First-principles data

r2SCAN+rVV10 gives Ce2AuS4 (C2/m) a distance between the nearest gold and sulfur atoms of 2.29 Å and a distance between the nearest cerium and sulfur atoms of 2.74 Å. r2SCAN gives Y5Zr3 (Cmmm) a R at λ = 450 nm of 55 %, a R at λ = 550 nm of 55 %, a R at λ = 633 nm of 55 % and a R at λ = 650 nm of 56 %. r2SCAN gives HgNiO (Cmmm) a Ni local moment of 1.11 μ_B and an O local moment of 0.18 μ_B. r2SCAN gives ScHfPdAu (F-43m) an average Bader volume per Sc atom of 10.7 Å3, an average Bader volume per Hf atom of 14.6 Å3, an average Bader volume per Pd atom of 23.5 Å3 and an average Bader volume per Au atom of 26.1 Å3. r2SCAN+U+rVV10 shifted to the HSE06 gap predicts that TiVCl6 (P-31m) has a real part of the refractive index at 589 nm with the electric field perpendicular to c of 1.95 and a refractive index for 589 nm light polarised parallel to the c-axis of 0.15. r2SCAN gives heidornite (Na2Ca3B5O8(SO4)2(OH)2Cl) a V/N of 11.2 A^3/atom. Experiment gives it a volume of 11.37 Å³/atom (diffraction). r2SCAN+rVV10 gives AcS2 (P21/c) an electron effective mass of 0.40 mₑ. r2SCAN predicts that YMg14Ga (Amm2) has a 11 component of the elastic stiffness tensor in Voigt notation of 79.7 GPa, a 12 component of the elastic stiffness tensor in Voigt notation of 16.6 GPa, a 13 component of the elastic stiffness tensor in Voigt notation of 24.5 GPa, a 22 component of the elastic stiffness tensor in Voigt notation of 85.7 GPa, a 23 component of the elastic stiffness tensor in Voigt notation of 27.9 GPa and a 33 component of the elastic stiffness tensor in Voigt notation of 70.5 GPa. r2SCAN+rVV10 gives C20H16N4O4 (P-1) an electron effective mass of 6.80 mₑ. r2SCAN gives Ho5Si3B (P63/mcm) a formation energy from the elements of -0.63 eV/atom. r2SCAN predicts that Mo6Co7 (R-3m) has an unscreened free-electron (Drude) plasma energy of 2.77 eV, a smallest principal Drude plasma energy ħω_p of 2.60 eV, a lowest plasmon energy of 10.16 eV, a plasmonic figure of merit −ε′/ε″ at 633 nm of 0.25, an absorptance averaged over the solar spectrum in the opaque limit of 33 % and a luminous transmittance of a 10 nm thick film of 16 %. HSE06 predicts that K2Y2NpSe6 (C2/m) has a calculated smallest valence-to-conduction band separation at the same k-point of 2.59 eV. r2SCAN+rVV10 shifted to the HSE06 gap predicts that BOS (P1) has a refractive index in the long-wavelength limit of 2.04, a high-frequency dielectric constant of 4.17, a 589 nm refractive index of 2.13, a long-wavelength birefringence of 0.717, a Δn at 589 nm of 0.858 and an E_onset (direct absorption, α = 1/μm) of 3.29 eV. r2SCAN predicts that Ru3AlSi2 (P4/mmm) has a number of electrons in occupied 4d states per Ru atom of 7.6, an occupied Ru 4d band center relative to the Fermi level of -2.78 eV, a number of electrons in occupied 3p states per Al atom of 2.0, an occupied Al 3p band center relative to the Fermi level of -4.22 eV, a number of electrons in occupied 3p states per Si atom of 2.5 and an occupied Si 3p band center relative to the Fermi level of -4.91 eV. r2SCAN+U predicts that Cs2U3PuO12 (R-3m) has an average Bader volume per Cs atom of 42.2 Å3, an average Bader volume per U atom of 14.3 Å3, an average Bader volume per Pu atom of 16.3 Å3 and an average Bader volume per O atom of 17.3 Å3. r2SCAN gives ScHfRh2 (P4/mmm) a small-sphere absorption in water over the 400–700 nm range of 19 μm²/μm³ and a small-sphere absorption in water over the 700–1350 nm range of 8.5 μm²/μm³. r2SCAN+U+rVV10 predicts that LiTlFe2Br8 (C2/m) has a formation energy from the elements of -0.86 eV/atom. r2SCAN predicts that La4Cu2Ag5 (P2/m) has a dNN(Cu–Cu) of 2.41 Å, a distance between the nearest copper and silver atoms of 2.68 Å, a dNN(Ag–Ag) of 2.84 Å and a distance between the nearest lanthanum and copper atoms of 3.08 Å. r2SCAN predicts that La3Mg2TaO9 (P21/c) has an effective hole mass parallel to b of 1.0 mₑ and an effective mass of holes at 6° to the a-axis of 21 mₑ. r2SCAN+rVV10 gives K2Li2NpTe4 (C2/m) a number of electrons in occupied 3p states per K atom of 6.0, a centre of gravity of the occupied K 3p states with respect to the top of the valence band of -13.65 eV, a number of electrons in occupied 6d states per Np atom of 2.4, a number of electrons in occupied 5f states per Np atom of 4.0, a centre of gravity of the occupied Np 5f states with respect to the top of the valence band of -0.85 eV and a number of electrons in occupied 5s states per Te atom of 1.7. r2SCAN+rVV10 predicts that Fr2NaEuI6 (Fm-3m) has a plasma frequency of 0.62 eV, a r.m.s. Fermi speed of 1.09 ×10⁵ m/s, a bulk resistivity × electron mean free path of 146 ×10⁻¹⁶ Ω m² and a spin polarization P of the electric current of 88 %. r2SCAN predicts that LiPbYS3 (C2/m) has a formation energy from the elements of -1.61 eV/atom. r2SCAN gives Cu7P12S9Br7 (P63mc) a distance between the nearest phosphorus and sulfur atoms of 2.08 Å, a distance between the nearest copper and phosphorus atoms of 2.14 Å and a distance between the nearest copper and bromine atoms of 2.39 Å. r2SCAN gives YPd5Te (P4/mmm) a calculated energy gap of 0.00 eV.